formula	symmetry	system	observed	method	remark	result
NiAs-type PtSb	-	neutral B interstitial, 32-atom cell	-	GGA-PBE	-	electronic DOS in a window of about ±0.4 eV centered on the Fermi energy 0.464 states/eV per atom
Al9Fe2Ba	P6/mmm, no. 191	neutral Fe vacancy defect, 24-atom cell	-	GGA-PBEsol	-	electronic DOS in a window of about ±0.4 eV centered on the Fermi energy 0.427 states/eV per atom
IrNi3GeSi3	Pm	-	-	r2SCAN+rVV10	-	electronic DOS in a window of about ±0.4 eV centered on the Fermi energy 0.269 states/eV per atom
FeCu2GeS4	I-42m, no. 121	-	ordered moment 3.5 μB (for Fe, 4.2 K, powder neutron diffraction)	r2SCAN meta-GGA	not the ground state	electronic DOS in a window of about ±0.4 eV centered on the Fermi energy 0.111 states/eV per atom; spin polarization near E_F -45.36 %; largest single-site spin moment (m_max) 3.208 μB